1. ordered In$_{0.5}$Ga$_{0.5}$P$_{0.5}$As$_{0.5}$ (R3m, no. 160), -1.5% equibiaxial strain in (0001): HSE06 hybrid DFT computed direct gap E$_g$,dir 0.851 eV, strain-induced change in total energy 5.310 meV/atom, average in-plane stress (σ$_{xx}$ + σ$_{yy}$)/2 (tensile > 0) -2.384 GPa
2. PbGeO4 (P-421m): r2SCAN meta-GGA (remark: doubtful: the gap is so narrow that the bands may be crossed or inverted) computed direct gap E$_g$,dir 0.016 eV
3. CsK$_2$BiO$_4$ (I-42m, no. 121), under 5 GPa pressure: HSE06 hybrid DFT computed direct gap E$_g$,dir 3.513 eV
4. ordered In$_{0.5}$Ga$_{0.25}$Al$_{0.25}$P (Cm, no. 8): HSE06 hybrid DFT computed direct gap E$_g$,dir 1.948 eV
5. InS (Pnnm), +1% biaxial strain in the (001) plane, other dimensions held: HSE06 hybrid DFT computed direct gap E$_g$,dir 2.488 eV; vs experiment: unstrained InS (orthorhombic, Pnnm): smallest direct gap = 2.58 eV (single crystal, 10 K, optical absorption)
6. MgC2 (P42/mnm), +1.6% biaxial strain in the (110) plane, other dimensions held: sX-LDA computed direct gap E$_g$,dir 3.625 eV
7. rhombohedral tungsten disulphide, under 1.5 GPa pressure: DFT-LDA computed direct gap E$_g$,dir 2.017 eV; vs experiment: WS2 (3R, R3m) at ambient pressure: smallest direct gap = 2.06 eV (77 K, A exciton transition energy, exciton binding not added)
8. zinc-blende boron monophosphide (F-43m, no. 216): HSE06 hybrid DFT computed direct gap E$_g$,dir 4.383 eV; vs experiment: BP (F-43m): smallest direct gap = 4.25 eV (film, photo- and electroreflectance)
9. K2Cd2F4BrCl (I4mm): HSE06 hybrid DFT computed direct gap E$_g$,dir 4.578 eV
10. Be$_2$CuInTe$_4$ (I-42m, no. 121): DD-r²SCANH computed direct gap E$_g$,dir 2.166 eV
11. ordered CsAgSe$_{0.5}$Te$_{0.5}$ (P-6m2, no. 187), constrained to the Rb$_2$Ag$_2$SeTe lattice: SCAN+rVV10 computed direct gap E$_g$,dir 0.480 eV
12. ordered Cd$_{0.4}$Hg$_{0.6}$S (R3m, no. 160): HISS computed direct gap E$_g$,dir 1.354 eV
13. In$_2$GaTeSe$_2$ (P3m1, no. 156), +1.6% uniaxial deformation along [11-20], cell otherwise fixed: r²SCAN+SOC computed direct gap E$_g$,dir 0.241 eV
14. silver tantalate (C2/m, no. 12), (010) in-plane biaxial strain of +1.6%, no out-of-plane cell relaxation: rev-vdW-DF2 computed direct gap E$_g$,dir 1.783 eV
15. Ge3Si2 (R-3m), +4.5% biaxial strain in the (0001) plane: CAM-B3LYP computed direct gap E$_g$,dir 2.782 eV, strain-induced change in total energy 54.18 meV/atom, average in-plane stress (σ$_{xx}$ + σ$_{yy}$)/2 (tensile > 0) 8.210 GPa
16. ordered In$_{0.75}$Al$_{0.25}$Sb (R3m, no. 160): DD-r²SCANH+SOC computed direct gap E$_g$,dir 0.487 eV